formula & space group & experiment & theory & remark & result \\
\hline
MnAlO$_4$ & I4$_1$md & - & r2SCAN+U & metallic, and in good metals electrons carry most of the heat & K/G 2.06; longitudinal elastic wave velocity (v$_l$) 9.09 km/s; speed of sound (transverse waves) 4.94 km/s; mean sound speed 5.51 km/s; T$_D$ 784 K; minimum phonon thermal conductivity 2.4 W/m·K \\
Ca3Al2Ge3O12 & Ia-3d & refractive index 1.787 (powder, at 589 nm, grain immersion in white light) & r2SCAN shifted to the HSE06 gap & - & n(0) 1.77; high-frequency dielectric constant ε$_∞$ 3.15; index of refraction at 589 nm 1.79; Abbe value 58; direct absorption onset at α = 1 μm⁻¹ 5.76 eV; calculated energy difference ΔE (absorption onset minus band gap) 0.08 eV \\